Calculated properties

crystal, symmetry, measured, method, cell volume per atom [A^3/atom]
Pt3ZnS5O, "Amm2, orthorhombic", -, PBE, 18.2
PdPb2Sn2, "P2/c, monoclinic", -, PBE, 26.8
GaAlNP, P3m1, -, PBEsol, 15.4
Ga4AlAs4Sb, "Imm2, orthorhombic", -, PET-OMat-S (machine-learned potential), 24.9
Cd2Zn2Sn3GeO12, "R3, rhombohedral", -, PBE, 12.5
ordered Ge0.5Si0.5N, "I-42d, tetragonal", -, PBE, 12.3
zincblende cadmium selenide, -, CdSe (P63mc): volume 28.05 Å³/atom (diffraction), PET-MAD-S 1.6 (machine-learned potential), 28.9
ordered CaI0.25Br1.75, "Cm, monoclinic", -, PBEsol, 32.9